Simulation summary

Calculations on Y4Hf2ZrO12 [P1] with r2SCAN-L (remark: doubtful: it includes the strain energy of another functional's geometry) yield a formation energy of -3.80 eV/atom.

With PET-OMat-S (machine-learned potential), we obtain for NbPtGe [Pnma] a bulk modulus of 197 GPa.

Calculations on SnPt3S4Se4 [Cm] with DFT-LDA (remark: doubtful: it includes the strain energy of another functional's geometry) yield a formation energy of -0.40 eV/atom.

Calculations on a neutral Pd vacancy (site 2 of 3) in Sr2CaPd4Sb3 [P-4m2] (supercell of 30 atoms) with GGA-PBEsol yield a density of states within about 0.4 eV of the Fermi level of 0.455 states/eV per atom.

Calculations on Pb4CdSe2Te3 [Cm] with r²SCAN yield a volume of 31.3 Å³/atom.

Calculations on MgGeSbAs [I2_12_12_1] with LC-ωPBE yield a theoretical band gap of 5.05 eV.

With WC, we obtain for a Nb-on-Zr substitution (11-fold site) in Zr6AuBi2 [P31m] (substitution level 1/18) a density of states within about 0.4 eV of the Fermi level of 0.748 states/eV per atom.

Calculations on CdVO3 [Pnma] with GGA-PBEsol yield a net magnetic moment of 0.20 μB/atom. Experimentally, CdVO3 (Pnma) has a net moment of 0.2 μB/atom (roughly, at 2 K, by SQUID magnetometry, on a polycrystal).

Calculations on a neutral W vacancy (site 1 of 4) in Ta2W9Mo [I4/mmm] (pure-element reservoirs, 24-atom supercell) with SevenNet-0 (machine-learned potential) yield a formation energy of 2.29 eV.

Calculations on the (100) surface of LaFeSi3 [I4mm] (8.3 Å film) with HSE (remark: doubtful: the cells may be in different spin or electronic states, so their differences needn't come from the stated change) yield a work function of 3.88 eV.

With r2SCAN+D3(BJ)-ATM+SOC, we obtain for the (11-20) surface of RhTeS2 [R-3m] (5.3 Å film) (remark: doubtful: it includes the strain energy of another functional's geometry) a surface energy of 0.86 J/m2.

With GGA-PBEsol, we obtain for europium [P6_3/mmc] a mean Fermi velocity of 2.421 10⁵ m/s, a spin polarisation near the Fermi level of 41.26 % and a largest spin moment on one atom of 7.309 μB. As measured, Eu (Im-3m) has an ordered moment of 5.9 μB (for Eu, average atomic moment, neutron diffraction).

With HSE, we obtain for CsCuCdSe2 [Cmme] a formation energy of -0.85 eV/atom.

With r²SCAN, we obtain for Pb2CN2Br2 [C2/m] a mean distance from Br to its 14 nearest neighbours of 3.580 Å.

With GGA-PBEsol, we obtain for a neutral Cd vacancy (site 1 of 3) in Mg2Cd3HgTe6 [P3m1] (pure-element reservoirs, 36-atom supercell) a formation energy of 2.48 eV.

With r²SCAN, we obtain for Sr2Mg2ZnAu3Ga4 [Cm] a mean distance from Zn to its 3 nearest neighbours of 2.538 Å and a mean distance from Au to its 3 nearest neighbours of 2.574 Å.

Calculations on As4SO3 [P1] with rVV10 yield a bulk modulus of 26 GPa.

With HSE, we obtain for a Zn-on-In substitution in CoCuIn [Cmcm] (substitution level 1/8) (remark: doubtful: the run may have ended in a false, metastable or unconverged electronic or spin state) a density of states within about 0.4 eV of the Fermi level of 0.299 states/eV per atom, a spin polarisation near the Fermi level of -1.25 %, a net spin moment of the cell of 1.146 μB and a largest spin moment on one atom of 2.199 μB.

With r²SCAN, we obtain for a (100) slab of Mg3ZnGa4 [Immm] (film thickness 6.0 Å) a work function of 3.38 eV.

Calculations on the (110) surface of half-Heusler VRuSb [F-43m] (8.4 Å film) with HSE (remark: doubtful: it includes the strain energy of another functional's geometry) yield a surface energy of 1.86 J/m2.

Calculations on a neutral Mg vacancy in MgAg3Ga3 [R-3] (28-atom cell) with HSE yield a density of states within about 0.4 eV of the Fermi level of 0.236 states/eV per atom.

With PET-OMat-S (machine-learned potential), we obtain for Al3GaS4Se2 [Cm] a formation energy of -0.92 eV/atom.

With r2SCAN+D3(BJ)+SOC, we obtain for a Cd-on-Au substitution in ZrAu2Ga [Fm-3m] (substitution level 1/16) a density of states within about 0.4 eV of the Fermi level of 0.346 states/eV per atom.

With GGA-PBEsol, we obtain for a neutral P vacancy (site 1 of 4) in In2GaP3 [R3] (pure-element reservoirs, 24-atom supercell) (remark: doubtful) a formation energy of 1.93 eV.

With r2SCAN+D3(BJ)-ATM, we obtain for InSbS3 [C2/m] a mean electron effective mass of 0.47 m_e.

Calculations on Rh substituting for Mg in antifluorite Mg2Ge [Fm-3m] (6.25% Rh) with r²SCAN (remark: doubtful) yield a net spin moment of the cell of 0.185 μB and a largest spin moment on one atom of 0.086 μB.

With PET-OMat-S (machine-learned potential), we obtain for Ti4Ta4W3 [C2/m] a volume of 17.2 Å³/atom.

With r²SCAN, we obtain for Ba5Ga [P4/mmm] a formation energy of -0.12 eV/atom.

With r²SCAN, we obtain for the (110) surface of ZrPdIn2 [P4/mmm] (9.1 Å film) a work function of 4.17 eV.

Calculations on a Si-on-Bi substitution in Au2SnBi [P-6m2] (substitution level 1/8) with BEEF-vdW (remark: doubtful: it includes the strain energy of another functional's geometry) yield a substitution energy of 0.55 eV.

Calculations on a C-on-O substitution (next to 2 Mo and 1 Ni) in wolframite-type nickel molybdate [P2/c] (substitution level 1/32) with GGA-PBEsol (remark: not the ground state; doubtful: the moment doesn't fit the electron count, so bands are partly filled on this k-mesh) yield a net spin moment of the cell of 13.85 μB and a largest spin moment on one atom of 1.426 μB.

Calculations on Co3In2O8 [C2/m] with GGA-PBEsol yield a density of states within about 0.4 eV of the Fermi level of 0.617 states/eV per atom, a spin polarisation near the Fermi level of -32.37 %, a shear modulus (Hill average) of 69.24 GPa, a Young's modulus (Hill average) of 185.3 GPa, a largest spin moment on one atom of 0.341 μB and a Poisson's ratio (Hill average) of 0.339.